First-principles data

[DFT (PBE)] t-hafnium(IV) oxide, under biaxial strain of +2% in the (001) plane: calculated band gap = 4.4 eV; vs lab value: unstrained HfO2 (phase not stated): band gap 5.8 eV (approximate)
[Stillinger-Weber (force field)] Zn₈S₇Te (space group P3m1, #156), uniaxially strained by -1.2% along [11-20]: volume = 21 Å³/atom
[PBE0] hexagonal indium mononitride, (0001) in-plane biaxial strain of +3%, no out-of-plane cell relaxation (remark: doubtful: the step to a band edge, which was taken from another method's bands, may not hold here): calculated band gap = 1.1 eV; vs lab value: unstrained InN (P63mc): band gap 0.7 eV (approximate)
[HSE06@PBE] TaSbO5 (space group I4mm), at 1.5 GPa: calculated band gap = 3.8 eV
[r2SCAN meta-GGA] hafnium(IV) silicate (HfSiO₄) (space group Imm2, #44), under an applied pressure of 7.5 GPa: volume = 17 Å³/atom; vs lab value: HfSiO4 (I41/amd) at ambient pressure: volume 10.73 Å³/atom (diffraction)
[r2SCAN meta-GGA] Ni6MoSi6 (space group P6/mmm): volume = 12 Å³/atom
[DFT (PBEsol)] HfVO₄ (space group P2₁/c, #14), uniaxially strained by +1.6% along [010] (remark: doubtful: the average over energy may be far from the value at the Fermi level itself, and can even change the other way): spin polarisation near the Fermi level = 95.67 %
[DFT (PBE)] Mg₃CO (space group Cmme, #67), under an applied pressure of 4 GPa: density of states within about 0.2 eV of the Fermi level = 0.082 states/eV per atom
[DFT (PBE)] Sr₃CdFe₂O₆ (space group C2/m, #12), (100) in-plane biaxial strain of +1.6%, no out-of-plane cell relaxation: net magnetic moment = 0.6 μB/atom
[GLLB-SC] Sn₂HfS₆ (space group P-3m1, #164) (remark: doubtful): hole mass (harmonic mean over directions) = 0.945 m_e
[PET-OMat-S (machine-learned potential)] Hf₄ZrTa₅Si₆ (space group P3, #143): lowest optical phonon at the zone centre (negative if imaginary) = 65.79 cm⁻¹
[SevenNet-0 (machine-learned potential)] Sn₂GeSiO₈ (space group I-4, #82): volume = 10 Å³/atom
[MACE-MPA-0 (machine-learned potential)] LuSmIn2 (space group Fm-3m) (remark: not the ground state): formation energy = -0.4 eV/atom
[MACE-MPA-0 (machine-learned potential)] Fe₂Co₃Pd₃ (space group Pmmm, #47): shear modulus (Hill average) = 81.82 GPa, Young's modulus (Hill average) = 211.9 GPa
[DFT-LDA] NaBa₃BiO₆ (space group R-3c, #167), uniaxially strained by -1% along [1-100]: mean electron effective mass = 0.51 m_e
[DFT (PBE)] Sc₂InAlN₄ (space group P2/m, #10), under biaxial strain of -1% in the (010) plane (remark: doubtful): hole mass (harmonic mean over directions) = 0.462 m_e
[DFT-LDA] Sn2STe (space group Pm), on the lattice of Ge2STe: density of states within about 0.2 eV of the Fermi level = 0.180 states/eV per atom
[PET-OMat-S (machine-learned potential)] Mg₅S₄Se (space group R3m, #160): volume = 24 Å³/atom
[DFT (PBEsol)] Mg₅ZnO₆ (space group P31m, #157), under biaxial strain of +2% in the (10-10) plane: energy relative to the unstrained cell = 4.857 meV/atom, mean in-plane stress, positive in tension = 3.525 GPa
[DFT (PBEsol)] SrHfTe6, sheet: calculated band gap = 0.0 eV
[rigid-ion Morse (force field)] Mg3Ti2O7 (space group Cmc21): volume = 10 Å³/atom
[AM05] NbWTi₂O₈ (space group Pm, #6): density of states within about 0.4 eV of the Fermi level = 0.424 states/eV per atom
[r2SCAN meta-GGA] Cu₂PbO₂ (space group C2/c, #15) (remark: doubtful): hole mass (harmonic mean over directions) = 1.765 m_e
[r2SCAN meta-GGA] W₃Ge₂Si₄ (space group Cm, #8), under an applied pressure of 2 GPa: density of states within about 0.2 eV of the Fermi level = 0.086 states/eV per atom
[SevenNet-0 (machine-learned potential)] HfZr₄Se₁₀ (space group I4/m, #87): bulk modulus = 99 GPa
[GW (G₀W₀@PBEsol)] orthorhombic germanium(II) sulfide: calculated smallest direct gap = 1.525 eV; vs lab value: smallest direct gap 1.6 eV (single crystal, room-temperature absorption)
[DFT (PBEsol)] ilmenite-type calcium metastannate: lattice constant a = 5.512 Å, lattice constant c = 15.25 Å, density = 5.134 g/cm³, mean distance to the nearest neighbour = 2.108 Å, shortest distance from O to its first shell of neighbours = 2.064 Å, longest distance from O to its first shell of neighbours = 2.446 Å; vs lab value: a = 5.487, c = 15.287 Å (diffraction); CaSnO3 (perovskite type, Pnma): density 5.572 g/cm³ (X-ray cell volume)
[Stillinger-Weber (force field)] Zn3S2Se (space group Cm): volume = 21 Å³/atom
[HSE06@PBE] wurtzite ZnO (space group P63mc), -2.4% biaxial strain in the (0001) plane, other dimensions held: calculated smallest direct gap = 2.672 eV; vs lab value: unstrained ZnO (wurtzite, P63mc): band gap 3.37 eV
[PW91] Zr₃Cl₄F₂, 2D sheet (remark: doubtful): mean electron effective mass = 0.96 m_e
[DFT (PBE)] PdPtAsI (space group P3m1, #156): formation energy = -0.1 eV/atom
[DFT (PBEsol)] HfVTi₂O₈ (space group Cmmm, #65), uniaxially strained by +0.8% along [100]: net magnetic moment = 0.1 μB/atom